DFT results

| compound | space group | case | theory | remark | result | expt. |
|---|---|---|---|---|---|---|
| wolframite-type manganese molybdate | - | - | r²SCAN+U | - | highest magnetic moment on any atom 4.11 μ_B; volume magnetization μ_0M 0.00 T; energetic preference for ferromagnetism over the lowest-lying alternative ordering -6 meV per magnetic atom | - |
| Ba4GaSn3 | Pmm2 | - | r2SCAN | - | E_f -0.8 eV atom⁻¹ | - |
| Mg3SbN | Pm-3m | - | r2SCAN | - | lattice thermal conductivity along the a axis at 300 K from the Boltzmann transport equation with r2SCAN 8.80 W m⁻¹ K⁻¹; b-axis κ_l at T = 300 K obtained by solving the BTE with the r²SCAN functional 8.80 W m⁻¹ K⁻¹; lattice contribution to the c-axis thermal conductivity at 300 K from Boltzmann transport theory at the r2SCAN level 8.80 W m⁻¹ K⁻¹; phonon mean-free-path at a normalised accumulated thermal conductivity of 0.5 at 300 K (Peierls–Boltzmann equation, r²SCAN) 22.3 nm; κ_L (avg., isotopically pure, 300 K, r2SCAN-BTE) 9.05 W m⁻¹ K⁻¹; four-phonon scattering fraction for heat-carrying modes at 300 K from the Boltzmann transport equation with r2SCAN 9.3 % | - |
| LaZnPO | P4/nmm | start: r²SCAN, carriers: electrons | G₀W₀@r²SCAN, with spin-orbit coupling where it matters, at 300 K | - | conduction-band density of states mass from G₀W₀ 0.31 mₑ | - |
| Pd4Pt4Sn | I4/mmm | - | r²SCAN+rVV10 | - | net magnetic moment μ 0.0 μB per atom | - |
| rock-salt lutetium monosulfide | Fm-3m | - | r2SCAN | - | E_f -2.1 eV atom⁻¹ | formation enthalpy = -416.6 kJ/mol (powder, 298 K, Knudsen effusion mass spectrometry with Gibbs-Duhem integration) |
| HfOs2 | I4_1/amd | - | r²SCAN+rVV10 | - | E_f -0.2 eV atom⁻¹ | - |
| Sc2SbS | Pnma | - | r2SCAN | - | smallest principal value of the plasma frequency tensor 1.48 eV; highest Drude plasma frequency along any direction 2.55 eV; unscreened plasma frequency along a 2.55 eV; ω_p,b 2.55 eV; ω_p (E ∥ c) 1.48 eV; square root of the Fermi-surface average of v_F² 3.47 10⁵ m/s | - |
| Y5HfIr6 | Cmmm | - | r2SCAN | - | bulk modulus B 149 GPa | - |
| kesterite CZTSe | - | - | r²SCAN+rVV10 | - | net magnetic moment μ 0.0 μB per atom | - |
| MgMn2Rh2O8 | Imm2 | - | r²SCAN+U | without scattering by spins | r2SCAN+U phonon thermal conductivity in the a direction at 300 K from Boltzmann transport theory 44.40 W m⁻¹ K⁻¹; κ_lat,b (300 K, BTE, r²SCAN+U) 38.41 W m⁻¹ K⁻¹; c-axis lattice thermal conductivity at 300 K from the Boltzmann transport equation with r2SCAN+U 39.94 W m⁻¹ K⁻¹; lattice thermal conductivity along the most conductive direction at 300 K (BTE, r2SCAN+U) 44.40 W m⁻¹ K⁻¹; average lattice thermal conductivity of the isotopically pure crystal at 300 K (BTE, r2SCAN+U) 41.07 W m⁻¹ K⁻¹ | - |
| Mg3UN4 | I4/mmm | - | r2SCAN | - | calculated direct band gap 1.31 eV | - |